{"formula": "orthorhombic tridymite (SiO2)", "sg": "C2221", "case": "+3% uniaxial strain along [010]", "expt.": "unstrained SiO2 (P42/mnm): optical gap = 8.75 eV (single crystal, 290 K, optical absorption threshold)", "xc": "HSE06@PBE", "calculated lowest direct bandgap [eV]": 7.380}
{"formula": "W₃TaSe₅Te₃", "sg": "Pm", "case": "-1.5% [100] uniaxial strain", "xc": "PBE+D3(BJ)", "unit-cell edge length a [Å]": 5.791, "b-axis length [Å]": 3.408, "c-axis length [Å]": 13.17, "volumetric mass density [g/cm^3]": 9.649, "mean distance to the closest neighbouring atom [Å]": 2.585, "shortest Te nearest-neighbour distance [Å]": 2.710}
{"formula": "CrN", "sg": "I4/mmm", "case": "-1.2% biaxial strain in the (100) plane", "expt.": "unstrained CrN (Fm-3m): volume = 8.92 Å³/atom (diffraction)", "xc": "PBEsol", "volume per atom [Å³ per atom]": 8.3}
{"formula": "rock-salt LiBr", "sg": "Fm3̄m", "case": "pressurized to 15 GPa", "expt.": "LiBr (Fm-3m) at ambient pressure: band gap = 7.6 eV", "xc": "PBEsol", "calculated E_gap [eV]": 5.54}
{"formula": "Mo₂HfSe₅Te", "case": "atomically thin sheet", "xc": "PBE", "WF [eV]": 5.04}
{"formula": "ordered Cd₀.₅Zn₀.₅As₂", "sg": "F222", "xc": "r2SCAN", "calculated E_gap [eV]": 0.71}
{"formula": "ordered Sn₁.₅Ge₁.₅N₄", "sg": "C2", "case": "-0.5% [100] uniaxial strain", "xc": "HSE06@PBE", "calculated lowest direct bandgap [eV]": 1.880}
{"formula": "B1 ScN", "case": "under biaxial strain of +4.5% in the (001) plane, other dimensions fixed", "expt.": "ScN (Fm-3m): highest zone-centre phonon = 340.7 cm⁻¹ (film, spectroscopic ellipsometry)", "xc": "PBEsol", "remark": "without LO-TO splitting", "highest Γ-point phonon frequency [cm-1]": 311}
{"formula": "ordered InAs₀.₅Sb₀.₅", "sg": "R3̄m", "case": "(101̄0) in-plane biaxial strain of -1%", "xc": "PBE", "volume per atom [Å³ per atom]": 26.2}
{"formula": "hexagonal WSi2", "sg": "P6222", "case": "-4.5% biaxial strain in the (0001) plane", "xc": "PBE", "average electron effective mass [m0]": 0.34}
{"formula": "AlCdY₃S₇", "sg": "P6₃", "case": "(0001) in-plane biaxial strain of +1.5%", "xc": "r2SCAN", "remark": "doubtful: it includes the strain energy of another functional's geometry", "energy difference ΔE with respect to the unstrained lattice [meV/atom]": -3.216}
{"formula": "Sc5AlN6", "sg": "C2/m", "xc": "HSE06", "calculated lowest direct bandgap [eV]": 1.498}
{"formula": "Sb2Se2Te", "case": "sheet, -1.5% biaxial strain in its plane", "xc": "MACE-MPA-0 (machine-learned potential)", "remark": "without LO-TO splitting", "highest Γ-point phonon frequency [cm-1]": 201}
{"formula": "β-NaFeO2-type MgSiN₂", "case": "+2.4% strain along the [010] axis, no transverse cell relaxation", "expt.": "unstrained MgSiN2 (wurtzite-derived orthorhombic, Pna21): highest zone-centre phonon = 1026 cm⁻¹ (powder, Raman)", "xc": "PBEsol", "remark": "without LO-TO splitting", "highest Γ-point phonon frequency [cm-1]": 928}
{"formula": "Hf2Zr3NbN6", "sg": "P3m1", "case": "+2.4% shear strain between [1-100] and [0001]", "xc": "r2SCAN", "electronic DOS in a window of about ±0.4 eV centered on the Fermi energy [states/eV per atom]": 0.269}
{"formula": "wurtzite InAs", "sg": "P6₃mc", "xc": "LAK", "lowest zone-center optical phonon frequency (negative if imaginary) [cm-1]": 13.63}